Q: What does PET-OMat-S (machine-learned potential) give for molybdenum chromium boride (MoCrB2) in Amm2, No. 38?
A: The formation energy is -0.48 eV per atom.

Q: What does OFR2 give for MgLu2SnO6 in R-3?
A: The mean electron effective mass is 0.37 electron masses.

Task: estimate the PET-OMAD-S (machine-learned potential) result for Ca6SeTeS4 in C2, No. 5.
Answer: bulk modulus 54 GPa

Q: What does HSE06 give for Pt6Al2B in Fm-3m (on the lattice of Rh6Al2B)?
A: The calculated band gap is 0.00 eV.

Task: estimate the SOGGA result for K2CdCl2Br2 in I4/mmm, No. 139.
Answer: volume 30.9 Å³ per atom

Task: estimate the PBEsol result for Ge2Nb4GaSiSb4 in I-42m, No. 121.
Answer: formation energy -0.44 eV per atom

Q: What does PET-OMAD-S (machine-learned potential) give for rubidium indium sulfide (RbInS2) in I-4m2, No. 119?
A: The volume is 26.9 Å³ per atom.
In the lab, RbInS2 (C2/c) shows a volume of 29.33 Å³/atom (diffraction).

Q: What does r2SCAN give for WIr intermetallic in P4/mmm, No. 123?
A: The formation energy is -0.29 eV per atom.

Task: estimate the PET-OMat-S (machine-learned potential) result for Li2PbGeTe4 in I-42m, No. 121.
Answer: volume 30.5 Å³ per atom

Q: What does PBEsol give for RbBiSeTe in R3m, No. 160?
A: The volume is 34.5 Å³ per atom.

Q: What does OFR2 give for LaIrGa3 intermetallic in Fmm2, No. 42?
A: The density of states within about 0.4 eV of the Fermi level is 0.548 states/eV per atom.

Task: estimate the HISS result for HfZrGeP in R3m, No. 160.
Answer: calculated band gap 0.00 eV

Task: estimate the MACE-MPA-0 (machine-learned potential) result for potassium iodate in Pmn21, No. 31.
Answer: volume 19.0 Å³ per atom
Experimentally, KIO3 (P1) has a volume of 17.78 Å³/atom (diffraction).

Task: estimate the PBEsol result for rubidium scandium oxide (RbScO2) in P63/mmc, No. 194 (-1% uniaxial deformation along [1-100]).
Answer: static dielectric constant 17.8

Task: estimate the r2SCAN+SOC result for Ta8Al intermetallic in I4/mmm, No. 139 (biaxially strained by +1% in the (001) plane).
Answer: volume 17.9 Å³ per atom

Task: estimate the GFN1-xTB (tight binding) result for B3N2P in R32, No. 155.
Answer: volume 12.0 Å³ per atom